Computed values

Rh / PBEsol / D(E) averaged from about 0.4 eV below to about 0.4 eV above EF: 1.349 states/eV per atom / Voigt–Reuss–Hill shear modulus: 180.1 GPa / E_Hill: 449.5 GPa / elastic stiffness coefficient c11: 477.8 GPa / elastic stiffness coefficient c12: 206.9 GPa / highest Gamma-point phonon wavenumber of the calculated cell: 240.1 1/cm; vs measured: shear modulus = 149 GPa, Young's modulus = 386 GPa (293 K, 99% purity), C11 = 412.6 GPa (single crystal, 300 K), C12 = 193.5 GPa (single crystal, 300 K)
RhPt in No. 123 / PBEsol / D(E) averaged from about 0.4 eV below to about 0.4 eV above EF: 1.559 states/eV per atom / Voigt–Reuss–Hill shear modulus: 125.8 GPa / E_Hill: 330.2 GPa / highest Gamma-point phonon wavenumber of the calculated cell: 225.0 1/cm / mixing enthalpy (reference states: Pt and Rh, both in space group Fm-3m): -14.96 meV/atom / Hill-averaged Poisson ratio: 0.313
half-Heusler MgAgSb / PBEsol / D(E) averaged from about 0.4 eV below to about 0.4 eV above EF: 0.161 states/eV per atom / Voigt–Reuss–Hill shear modulus: 19.59 GPa / E_Hill: 53.59 GPa / elastic stiffness coefficient c11: 79.42 GPa / elastic stiffness coefficient c12: 61.49 GPa / elastic stiffness coefficient c44: 32.83 GPa; vs measured: MgAgSb (I-4c2): Young's modulus = 55 GPa (polycrystal, nanostructure, indentation)
IrPd in No. 123 / PW91 / D(E) averaged from about 0.4 eV below to about 0.4 eV above EF: 1.276 states/eV per atom
In in No. 225 / r2SCAN / D(E) averaged from about 0.4 eV below to about 0.4 eV above EF: 0.441 states/eV per atom
hexagonal MgB2 / r2SCAN / D(E) averaged from about 0.4 eV below to about 0.4 eV above EF: 0.217 states/eV per atom
Li2MgAg3 in No. 164 / PBEsol / D(E) averaged from about 0.4 eV below to about 0.4 eV above EF: 0.311 states/eV per atom / Voigt–Reuss–Hill shear modulus: 17.41 GPa / E_Hill: 47.41 GPa / highest Gamma-point phonon wavenumber of the calculated cell: 357.4 1/cm / enthalpy of mixing ΔH_mix from the Pm-3m end members MgAg and LiAg: 2.377 meV/atom / Hill-averaged Poisson ratio: 0.362
B2 ScAg in No. 221 / WC / D(E) averaged from about 0.4 eV below to about 0.4 eV above EF: 1.027 states/eV per atom
Sc4SN3 in No. 221 / rSCAN / D(E) averaged from about 0.4 eV below to about 0.4 eV above EF: 0.143 states/eV per atom
Ru3Ir in No. 221 / PBE / D(E) averaged from about 0.4 eV below to about 0.4 eV above EF: 1.033 states/eV per atom / mixing enthalpy (reference states: Ir and Ru, both in space group Fm-3m): -66.41 meV/atom
CoIr2Al3 in P-3m1 / LAK (remark: doubtful) / D(E) averaged from about 0.4 eV below to about 0.4 eV above EF: 0.290 states/eV per atom
C14 ZrOs2 / PBEsol / D(E) averaged from about 0.4 eV below to about 0.4 eV above EF: 0.888 states/eV per atom / Voigt–Reuss–Hill shear modulus: 97.43 GPa / E_Hill: 262.8 GPa / elastic stiffness coefficient c11: 443.4 GPa / elastic stiffness coefficient c12: 225.2 GPa / elastic stiffness coefficient c13: 211.1 GPa
ordered K0.5Li0.5 in No. 221 / SCAN / D(E) averaged from about 0.4 eV below to about 0.4 eV above EF: 0.595 states/eV per atom / mixing enthalpy (reference states: K and Li, both in space group Im-3m): 156.9 meV/atom
Al2AsN in No. 115 / LAK / D(E) averaged from about 0.4 eV below to about 0.4 eV above EF: 0.148 states/eV per atom
InSn3 in No. 139 / r2SCAN (remark: doubtful: the k-mesh, or the interpolation on it, may be too coarse) / D(E) averaged from about 0.4 eV below to about 0.4 eV above EF: 0.449 states/eV per atom
NiOs3Al4 in No. 229 / PBEsol / D(E) averaged from about 0.4 eV below to about 0.4 eV above EF: 0.620 states/eV per atom / Voigt–Reuss–Hill shear modulus: 104.7 GPa / E_Hill: 273.1 GPa / highest Gamma-point phonon wavenumber of the calculated cell: 380.1 1/cm / enthalpy of mixing ΔH_mix from the Pm-3m end members OsAl and NiAl: -3.624 meV/atom / Hill-averaged Poisson ratio: 0.305
ZrTaC2 in No. 123 / r2SCAN (remark: doubtful) / D(E) averaged from about 0.4 eV below to about 0.4 eV above EF: 0.267 states/eV per atom
CoNi3Al4 in No. 229 / PBE / D(E) averaged from about 0.4 eV below to about 0.4 eV above EF: 0.517 states/eV per atom / degree of spin polarisation around EF: -10.72 %
CsCl-type TaW, 1 + 1 superlattice / WC / D(E) averaged from about 0.4 eV below to about 0.4 eV above EF: 0.662 states/eV per atom
ordered Mg0.75Cd0.25Ag in No. 229 / PBEsol / D(E) averaged from about 0.4 eV below to about 0.4 eV above EF: 0.268 states/eV per atom / Voigt–Reuss–Hill shear modulus: 29.48 GPa / E_Hill: 78.70 GPa / highest Gamma-point phonon wavenumber of the calculated cell: 253.4 1/cm / enthalpy of mixing ΔH_mix from the Pm-3m end members MgAg and CdAg: -6.564 meV/atom / Hill-averaged Poisson ratio: 0.335
CuIr3 in Pm-3m / PBEsol / D(E) averaged from about 0.4 eV below to about 0.4 eV above EF: 1.371 states/eV per atom / Voigt–Reuss–Hill shear modulus: 127.3 GPa / E_Hill: 337.3 GPa / highest Gamma-point phonon wavenumber of the calculated cell: 212.6 1/cm / mixing enthalpy (reference states: Ir and Cu, both in space group Fm-3m): 232.7 meV/atom / Hill-averaged Poisson ratio: 0.325
antiperovskite Sc3InC in Pm-3m / LDA (remark: doubtful: the average over energy may be far from the value at the Fermi level itself, and can even change the other way) / D(E) averaged from about 0.4 eV below to about 0.4 eV above EF: 0.349 states/eV per atom
MgZn in Pmma / r2SCAN / D(E) averaged from about 0.4 eV below to about 0.4 eV above EF: 0.252 states/eV per atom
MgBe7 in P-6m2 / r2SCAN+D4 (remark: doubtful) / D(E) averaged from about 0.4 eV below to about 0.4 eV above EF: 0.094 states/eV per atom
NbW3 in No. 225 / PBEsol / D(E) averaged from about 0.4 eV below to about 0.4 eV above EF: 0.407 states/eV per atom / Voigt–Reuss–Hill shear modulus: 130.7 GPa / E_Hill: 340.8 GPa / highest Gamma-point phonon wavenumber of the calculated cell: 246.8 1/cm / mixing enthalpy (reference states: Nb and W, both in space group Im-3m): -70.27 meV/atom / Hill-averaged Poisson ratio: 0.304
HfTaC2 in No. 123, 1 + 1 superlattice / r2SCAN / D(E) averaged from about 0.4 eV below to about 0.4 eV above EF: 0.246 states/eV per atom / Voigt–Reuss–Hill shear modulus: 223.2 GPa / E_Hill: 533.7 GPa / Drude plasma energy ħω_p averaged over directions: 6.729 eV / basal-plane Drude plasma energy ħω_p: 6.568 eV / ħω_p,c: 7.039 eV; vs measured: HfTaC2 (alloy, Fm-3m): Young's modulus = 559.3 GPa
CoRuAl2 in P4/mmm, 2 + 2 superlattice / PBEsol / D(E) averaged from about 0.4 eV below to about 0.4 eV above EF: 0.591 states/eV per atom
TiAl in P-6m2, 1 + 1 superlattice / PBE / D(E) averaged from about 0.4 eV below to about 0.4 eV above EF: 1.106 states/eV per atom / maximum local spin moment: 0.000 μ_B
Sr in No. 225 / PBEsol (remark: doubtful: the average over energy may be far from the value at the Fermi level itself, and can even change the other way) / D(E) averaged from about 0.4 eV below to about 0.4 eV above EF: 1.256 states/eV per atom
CdPb in P4/mmm / WC / D(E) averaged from about 0.4 eV below to about 0.4 eV above EF: 0.420 states/eV per atom
Sc3TiRu4 in No. 229 / PBE (remark: doubtful) / D(E) averaged from about 0.4 eV below to about 0.4 eV above EF: 0.679 states/eV per atom
IrRhAl2 in No. 123, 2 + 2 superlattice / PBEsol (remark: doubtful) / D(E) averaged from about 0.4 eV below to about 0.4 eV above EF: 0.263 states/eV per atom